DFT results

1. LiNbPtHg in F-43m, No. 216: r2SCAN meta-GGA harmonic average of the effective mass of holes over crystal directions 0.284 m_e
2. ErAl2 in P6/mmm: PBEsol+SOC max. atomic spin moment m_s 2.353 μ_B, max. abs. orbital moment on a single atom 3.297 μ_B [experiment: ErAl2 (Fd-3m): ordered moment = 8.8 μB (for Er, neutron diffraction)]
3. stannite CuZn2GaS4: r2SCAN meta-GGA a-axis length 5.357 angstrom, c 10.63 angstrom, theoretical density 4.270 g/cm^3, mean distance to the closest neighbouring atom 2.302 angstrom [experiment: a = 5.363, c = 10.587 Å (299 K, diffraction)]
4. L21 Rh2CuSn: DFT (PBEsol) wavenumber of the lowest-lying optical phonon at the Brillouin zone centre (negative if imaginary) 169.5 cm-1
5. stannite Cu2CdSiTe4 in I-42m, +0.5% biaxial strain in the (001) plane: B3LYP+SOC wavenumber of the lowest-lying optical phonon at the Brillouin zone centre (negative if imaginary) 48.13 cm-1
6. KAgSnF6 in P312, No. 149: rSCAN (remark: doubtful: it includes the strain energy of another functional's geometry) E_form -2.5 eV per atom
7. ErSBr in Pmmn, No. 59: r2SCAN+D3(BJ) magnetization M 1.0 μB/atom
8. Cu2ZnSnS2Te2 in Fmm2, No. 42, at 2 GPa: PET-OMat-S (machine-learned potential) volume 24 Å3/atom
9. CaCuAl in P-6m2, No. 187: mBEEF E_form -0.2 eV per atom
10. zinc gallium oxide spinel, +1.5% uniaxial strain along [110]: mBJ calculated lowest direct bandgap 4.591 eV
11. KSc2NbO6 in R3, No. 146: DD-RSH-CAM calculated band gap 6.5 eV
12. ordered Hg0.5Cd0.5Te in Cm, No. 8: Stillinger-Weber (force field) volume 34 Å3/atom
13. Pb3CdS2Se2 in R3m, No. 160: PET-OMAD-S (machine-learned potential) G_VRH 19.92 GPa, E_Hill 53.37 GPa, second-order elastic constant C11 76.19 GPa, second-order elastic constant C12 40.68 GPa, second-order elastic constant C13 47.02 GPa, second-order elastic constant C33 77.54 GPa
14. Ga2AlNP2 in P3m1, No. 156, +3% biaxial strain in the (0001) plane: TM (remark: doubtful: the cell isn't fully relaxed) volume 18 Å3/atom
15. In2SnS in I-42d, No. 122: r2SCAN meta-GGA volume 31 Å3/atom
16. Cs3NaMoWO8 in P3m1, -1% biaxial strain in the (0001) plane: vdW-DF3-opt1 volume 19 Å3/atom